{"compound": "Sb2S3", "system": "nanosheet, +0.8% in-plane biaxial strain", "method": "GGA-PBE", "mean distance to the closest neighbouring atom [angstrom]": 2.517, "thickness between the outermost atoms [angstrom]": 6.589, "minimum first-shell distance around Sb [angstrom]": 2.489, "first-shell Sb bond distance (max.) [angstrom]": 2.796}
{"compound": "NaLiS2", "space_group": "P63/mmc", "method": "GGA-PBEsol", "average electron effective mass [m0]": 0.37}
{"compound": "tetragonal FeCoPt2", "space_group": "P4/mmm", "method": "GGA-PBEsol", "magnetization M [μ_B/atom]": 1.38}
{"compound": "orthorhombic ordered W0.5Mo0.5O2", "space_group": "Cmmm", "method": "rSCAN", "electronic DOS g(E_F) [states/eV per atom]": 0.298}
{"compound": "orthorhombic Hf4Zr3Sn", "space_group": "Pmm2", "system": "under uniaxial strain of -1% in the [010] direction", "method": "GGA-PBE", "average DOS within approximately ±0.2 eV of the Fermi level [states/eV per atom]": 0.910, "strain energy per atom [meV per atom]": 0.994, "uniaxial stress (tension positive) [GPa]": -1.491}
{"compound": "ScAlAs2", "space_group": "R3m", "method": "GGA-PBEsol", "remark": "doubtful: it includes the strain energy of another functional's geometry", "heat of formation [eV per atom]": -0.56}
{"compound": "Cr2OSeI2", "space_group": "Pmm2", "method": "GGA-PBEsol", "average DOS within approximately ±0.2 eV of the Fermi level [states/eV per atom]": 0.356, "spin polarization near the Fermi level [%]": 99.08, "largest local magnetic moment (spin contribution) [μ_B]": 3.505}
{"compound": "HfSiO4", "space_group": "Cmmm", "method": "SevenNet-l3i5 (machine-learned potential)", "volume [Å3/atom]": 10.3, "measured": "HfSiO4 (I41/amd): volume 10.73 Å³/atom (diffraction)"}
{"compound": "tetragonal Rb2K4Ni2O5", "space_group": "P42/mnm", "method": "r²SCAN", "magnetization M [μ_B/atom]": 0.00}
{"compound": "rock-salt ZrP", "method": "PET-OMAD-S (machine-learned potential)", "remark": "without LO-TO splitting", "highest-frequency Γ mode without LO–TO splitting [cm-1]": 329}
{"compound": "8H-SiC", "space_group": "P63mc", "system": "+1% biaxial strain in the (0001) plane", "method": "HSE06@PBE", "calculated lowest direct bandgap [eV]": 3.888, "measured": "unstrained SiC (cubic, F-43m): smallest direct gap 6.0 eV (300 K)"}
{"compound": "beta-Mg2P2O7", "space_group": "C2/m", "system": "+1.6% isotropic strain within the (001) plane", "method": "PBE0@PBE", "calculated lowest direct bandgap [eV]": 8.323}